DFT results

formula & space group & case & theory & volume [Å^3/atom] & expt. \\
\hline
CdPb$_2$I$_6$ & No. 12 & - & DFT-LDA & 38 & - \\
MgCdHgS$_3$ & No. 8 & - & DFT-LDA & 23 & - \\
ordered Ga$_{0.6}$Al$_{0.4}$As$_{0.2}$Sb$_{0.8}$ & No. 160 & under uniaxial strain of -2.4% in the [0001] direction & PET-MAD-S 1.6 (machine-learned potential) & 28 & - \\
K2PbSe2 & P-3m1 & - & hybrid DFT (HSE06) & 33 & - \\
CdSiN$_2$ & No. 166 & - & DFT-LDA & 15 & - \\
Ti$_4$Nb$_7$Mo & No. 139 & - & DFT (PBEsol) & 17 & - \\
Pb$_2$SnSTe$_2$ & No. 156 & -1.6% biaxial strain parallel to (0001) & DFT (PBEsol) & 29 & - \\
BeInAlS4 & I-4 & - & DFT (PBEsol) & 20 & - \\
ordered In$_{0.25}$Ga$_{0.75}$As$_{0.5}$Sb$_{0.5}$ & No. 160 & +1.5% biaxial strain parallel to (11$\bar{2}$0) & r2SCAN0+SOC & 27 & - \\
LaTiRh2Zn & I-4m2 & - & r2SCAN+rVV10 & 19 & - \\
hcp Zn & P63/mmc & started as hcp & DFT (r2SCAN) & 14 & volume 15.21 Å³/atom (diffraction) \\
MgCdZnS$_3$ & No. 8 & - & DFT-LDA & 21 & - \\
TiCoPtGa & No. 119 & external pressure of 4 GPa & DFT (PBEsol) & 13 & - \\
TiTa$_3$Si$_2$ & No. 42 & +1% biaxial strain parallel to (001) & HSEsol & 16 & - \\
HgZnS2 & Pmn21 & - & SevenNet-l3i5 (machine-learned potential) & 23 & - \\
SrMg3O4 & Pm-3m & - & OFR2 & 12 & - \\
BaCaSbH & No. 187 & - & SevenNet-0 (machine-learned potential) & 29 & - \\
carbon dioxide (CO$_2$) & No. 136 & external pressure of 2 GPa & PBEsol+D3 & 12 & CO2 (Pa-3) at ambient pressure: volume 14.82 Å³/atom (150 K, diffraction) \\
ordered Al$_{0.6}$Ga$_{0.4}$Sb$_{0.4}$As$_{0.6}$ & No. 8 & -0.5% biaxial strain parallel to (001) & DFT (PBEsol) & 25 & - \\
InAlO$_3$ & No. 160 & -3.6% biaxial strain parallel to (11$\bar{2}$0) & LAK & 11 & - \\
CsCl-type RhIn & - & +0.8% biaxial strain parallel to (110) & hybrid DFT (HSE06) & 16 & unstrained RhIn (Pm-3m): volume 16.32 Å³/atom (diffraction) \\
TiRh2Si & Fmmm & - & OFR2 & 13 & - \\
La4Mg3Ga & R-3m & at 1 GPa & DFT (PBEsol) & 28 & - \\
TiAu$_2$ & No. 139 & - & MACE-MPA-0 (machine-learned potential) & 17 & volume 16.74 Å³/atom (diffraction) \\